Computed values

When tungsten diphosphide (Cmc21) (sheared by +6.75% between the [010] and [100] axes) is calculated with r²SCAN, the intrinsic resistivity at 300 K is 36.4 μΩ-cm. When TiMo3 (Cmcm) is calculated with r²SCAN, the intrinsic resistivity at 300 K is 8.8 μΩ-cm. When Ti3VC2As2 (P3m1) (using the Ti3VC2Sb2 cell parameters) is calculated with PBEsol, the intrinsic resistivity at 300 K is 38.7 μΩ-cm. We ran PBEsol on Cu6GaGe (P-6m2) and found that its intrinsic resistivity at 300 K is 6.7 μΩ-cm. When Rh2ZnSi (P4/mmm) (using the Rh2ZnAl cell parameters) is calculated with PBEsol, the intrinsic resistivity at 300 K is 16.7 μΩ-cm. When RhIrCu4 (P4/mmm) is calculated with PBEsol, the intrinsic resistivity at 300 K is 12.6 μΩ-cm. When Sr2GaO4 (I4/mmm) (using the Sr2AlO4 cell parameters) is calculated with PBEsol (remark: doubtful), the intrinsic resistivity at 300 K is 104.8 μΩ-cm. When W3NbC2N2 (Pmm2) (using the Ta3NbC2N2 cell parameters) is calculated with PBEsol, the intrinsic resistivity at 300 K is 36.2 μΩ-cm. When ScSnO2 (R-3m) is calculated with PBEsol, the intrinsic resistivity at 300 K is 11.5 μΩ-cm. We ran r²SCAN on AlB2-type tantalum diboride and found that its intrinsic resistivity at 300 K is 12.0 μΩ-cm. In experiments on TaB2 (P6/mmm), the resistivity is 14 μΩ cm (295 K, handbook value). When ScRhZn2 (I4/mmm) is calculated with PBEsol, the intrinsic resistivity at 300 K is 16.1 μΩ-cm. When Zr2Ta2Cu (I4/mmm) is calculated with r²SCAN, the intrinsic resistivity at 300 K is 40.8 μΩ-cm. We ran PBEsol on Sr2AuCu (Amm2) and found that its intrinsic resistivity at 300 K is 14.4 μΩ-cm. When Ca2Cu3Sn (R-3m) (using the Ca2Pt3Sn cell parameters) is calculated with r²SCAN (remark: doubtful), the intrinsic resistivity at 300 K is 27.2 μΩ-cm. When SrTaPt (P4/nmm) is calculated with r²SCAN, the intrinsic resistivity at 300 K is 42.6 μΩ-cm. We ran PBEsol on Y3Ir2CuAl3 (P-62m) and found that its intrinsic resistivity at 300 K is 37.0 μΩ-cm.